Crystal	Symmetry	System	expt.	Method	Volume [Å³ per atom]
AlC2Nb4Si	P-6m2	-	-	MACE-MPA-0 (machine-learned potential)	14.4
Ba4CuZn	P4/mmm	-	-	vdW-DF-cx	38.6
Al2BGaP4	Pmm2	-	-	r²SCAN+rVV10	17.9
GeSiC	P3m1	at 6 GPa	-	DFT-LDA	12.9
TiPtSi	F-43m	-0.5% biaxial strain in the (001) plane	-	AM05	16.5
Mg3O4V	P2/c	-3.6% (100) biaxial strain	-	DFT (PBEsol)	8.9
Sc2AgAl	P4/mmm	-	-	r2SCAN meta-GGA	19.7
GaAlPSb	P2221	-	-	DFT (PBEsol)	24.3
CN2NbTa2	Imm2	-	-	HSE06 hybrid DFT	11.5
TaZrC2	Pmmn	-	-	MACE-MPA-0 (machine-learned potential)	12.0
B19 IrMo	-	-	volume = 14.64 Å³/atom (diffraction)	MS1	14.5
HgTeSeS	C2/m	-	-	rVV10	27.4
Pt2Cu2InSn	I4mm	-	-	MACE-MPA-0 (machine-learned potential)	17.2
SiZr	F-43m	-	SiZr (Cmcm): volume = 17.49 Å³/atom (diffraction)	PET-OMAD-S (machine-learned potential)	27.0
BeCaSSe	P3m1	-	-	r2SCAN meta-GGA	23.4
Au3KNa2P2	R-3m	-	-	WC	23.1
PbSnO3	R-3	-	PbSnO3 (Fd-3m): volume = 15.39 Å³/atom (diffraction)	r²SCAN+rVV10	16.4
Al3Mg2Rh	P63/mmc	-	-	DFT (PBEsol)	16.6
A15 GaNb3	-	-	volume = 17.21 Å³/atom (diffraction)	AM05	16.9
AgRhW2	I4/mmm	-	-	DFT (PBEsol)	15.1
Ga3MgSr	I-4m2	-	-	revTPSS	21.6
Cu4In	I4/m	-	-	PET-OMAD-S (machine-learned potential)	13.2
SSe2TeW2	Cm	-	-	r²SCAN+rVV10	21.4
stannite Cu2GeHgS4	-	-1% (110) biaxial strain	unstrained Cu2GeHgS4 (I-42m): volume = 19.84 Å³/atom (diffraction)	r2SCAN meta-GGA	19.7